## CaCu5-type YCo5, ε_[0001] = -2.25%, uniaxial
DFT-LDA results
remark: doubtful: the smearing may have much effect on the result
largest on-site spin moment: 1.384 μB
experiment: unstrained YCo5 (P6/mmm): ordered moment 1.72 μB (for Co, polarized neutron diffraction)

## MnCoNi6 [P4/mmm], biaxially strained by +1.6% in the (001) plane, cell otherwise fixed
optB88-vdW results
total magnetic moment per atom: 1.11 μB per atom